First-principles data

With r2SCAN+rVV10, we obtain for orthorhombic AsHSi [Cmc21] a V/N of 18 A^3/atom.
With r2SCAN, we obtain for cubic potassium hexafluoroarsenate(V) (KAsF6) [F-43m] a V/N of 17 A^3/atom. As measured, KAsF6 (R-3) has a volume of 14.17 Å³/atom (291 K, diffraction).
Calculations on rhombohedral AsCaFZn [R-3m] with r2SCAN+rVV10 yield a V/N of 18 A^3/atom.
Calculations on Zn3AlSbTe3 [R3m] with r2SCAN+rVV10 yield a V/N of 28 A^3/atom.